The (001) surface of Sc3Al2N5 (Immm) (7.6 Å film) was studied in DFT (PBEsol), where its calculated direct gap Eg,dir equals 0.281 eV.

A sheet of BiSbSTe2 (C2/m) (1 layer) was studied in PBE+D3(BJ), where its calculated direct gap Eg,dir equals 1.132 eV.

A (0001)-oriented surface of beta-Ge3N4 (thickness t = 4.6 Å) was studied in PW91, where its calculated direct gap Eg,dir equals 0.382 eV.

A (11-20)-oriented surface of Li2TaSbO6 (No. 148) (thickness t = 10.4 Å) was studied in PW91, where its calculated direct gap Eg,dir equals 2.264 eV.

Within hybrid DFT (HSE06), Al3PAsSb (No. 44) is found to have a calculated direct gap Eg,dir of 1.840 eV.

Within HSE06@PBE, a (111)-oriented surface of vacancy-ordered double perovskite Cs2SnCl6 (thickness t = 18.6 Å) is found to have a calculated direct gap Eg,dir of 4.035 eV. In experiments on bulk Cs2SnCl6 (vacancy-ordered double perovskite, Fm-3m), the band gap is 3.9 eV.

A sheet of WMoS2Se2 (No. 8) (layer number N = 1) was studied in SCAN, where its calculated direct gap Eg,dir equals 1.711 eV. Measurements on WMoS2Se2 (alloy, P63/mmc) find an optical gap of 1.74 eV (nanostructure, UV-Vis absorbance).

Within PBE0@PBE, a (110)-oriented surface of Mg2CdZnO4 (No. 99) (thickness t = 11.0 Å) is found to have a calculated direct gap Eg,dir of 4.049 eV.

Within DFT (PBE), a (11-20)-oriented surface of ZrTe (No. 187) (thickness t = 7.6 Å) (remark: doubtful: the gap is so narrow that the bands may be crossed or inverted) is found to have a calculated direct gap Eg,dir of 0.201 eV.

Within r2SCAN+D4, a sheet of skippenite (Bi2Se2Te) (R-3m) (3 layers) is found to have a calculated direct gap Eg,dir of 1.053 eV. As measured, bulk Bi2Se2Te (alloy, R-3m) has a band gap of 0.25 eV (ARPES at 10-80 K).

A (111)-oriented surface of CaCl2 (No. 225) (thickness t = 15.3 Å) was studied in DFT (r2SCAN), where its calculated direct gap Eg,dir equals 5.580 eV. In the lab, bulk CaCl2 (Pnnm) shows a band gap of 10.5 eV (single crystal, XPS and quantum yield).

2H-SiC (P63mc) was studied in DFT-LDA, where its calculated direct gap Eg,dir equals 3.850 eV. In the lab, SiC (cubic, F-43m) shows a smallest direct gap of 6.0 eV (300 K).

Within DFT (PBE), Hf3SiO8 (No. 65) is found to have a calculated direct gap Eg,dir of 2.781 eV.

B1 PbSe was studied in rSCAN, where its calculated direct gap Eg,dir equals 0.630 eV. As measured, it has a smallest direct gap of 0.29 eV (rocksalt, 300 K).

A (110)-oriented surface of cubic K3Sb (thickness t = 11.9 Å) was studied in PW91, where its calculated direct gap Eg,dir equals 0.434 eV. Measurements on K3Sb (cubic, Fm-3m) find a band gap of 1.4 eV (p-type photocathode).

Pb3Sn2SeTe4 (No. 107) was studied in DFT (PBE) (remark: doubtful: the gap is so narrow that the bands may be crossed or inverted), where its calculated direct gap Eg,dir equals 0.073 eV.

Within PW91, a (10-10) film of AlN (thickness ≈ 14 Å, In substituted for the outermost Al) is found to have a calculated direct gap Eg,dir of 0.714 eV.

The (11-20) surface of MgZnO2 (P-6m2) (5.3 Å film) was studied in HSE06@PBE, where its calculated direct gap Eg,dir equals 3.828 eV. Experimentally, MgZnO2 (alloy, P63mc) has a band gap of 4.5 eV (film).

Al3InP2Sb2 (No. 8) was studied in DFT (PBE), where its calculated direct gap Eg,dir equals 0.930 eV.

A (001)-oriented surface of YNbO4 (No. 13) (thickness t = 7.9 Å) was studied in HSE06@PBE, where its calculated direct gap Eg,dir equals 5.711 eV. In the lab, bulk YNbO4 (monoclinic fergusonite, C2/c) shows a band gap of 4.56 eV (powder, 300 K, diffuse reflectance).

A sheet of In2SeS (R3m) (1 layer) was studied in r2SCAN+D3(BJ), where its calculated direct gap Eg,dir equals 2.223 eV.

A sheet of TeSeO6 (C2) (1 layer) was studied in HSE06@PBE, where its calculated direct gap Eg,dir equals 4.669 eV.

A (11-20)-oriented surface of Ge3C (No. 156) (thickness t = 7.2 Å) was studied in DFT (PBEsol) (remark: doubtful: the gap is so narrow that the bands may be crossed or inverted), where its calculated direct gap Eg,dir equals 0.230 eV.

The (110) surface of chalcopyrite CdGeP2 (I-42d) (4.0 Å film) was studied in HSE06@PBE, where its calculated direct gap Eg,dir equals 1.936 eV. In the lab, bulk CdGeP2 (chalcopyrite, I-42d) shows a band gap of 1.8 eV (298 K).

The (11-20) surface of PbSnSSe (R3m) (10.5 Å film) was studied in rVV10, where its calculated direct gap Eg,dir equals 0.688 eV.

Within PBE+D3(BJ), a (010)-oriented surface of SiO2 (No. 9) (thickness t = 13.2 Å) is found to have a calculated direct gap Eg,dir of 1.492 eV. Experiment gives bulk SiO2 (P42/mnm) an optical gap of 8.75 eV (single crystal, 290 K, optical absorption threshold).

Within DFT (PBE), a (010)-oriented surface of SnGeS2 (No. 8) (thickness t = 7.9 Å) is found to have a calculated direct gap Eg,dir of 1.225 eV.

Within HSE06@PBE, a (10-10)-oriented surface of ZnO (thickness t = 5.7 Å) is found to have a calculated direct gap Eg,dir of 2.957 eV. In the lab, bulk ZnO (adamantine, P63mc) shows a band gap of 3.3 eV (300 K).

The (11-20) surface of RbAsF6 (R-3) (11.7 Å film) was studied in HSE03, where its calculated direct gap Eg,dir equals 7.034 eV.

A (001)-oriented surface of Ge (No. 63) (film thickness: 13.2 Å, termination: H) was studied in DFT (r2SCAN) (remark: doubtful: the k-points may have missed a band edge, or a crossing of bands), where its calculated direct gap Eg,dir equals 0.658 eV.

Within DFT (PBE), a (10-10)-oriented surface of GaVC2 (No. 186) (thickness t = 8.6 Å) is found to have a calculated direct gap Eg,dir of 0.224 eV.

Within DFT (PBE), CdHgS2 (No. 156) is found to have a calculated direct gap Eg,dir of 0.191 eV.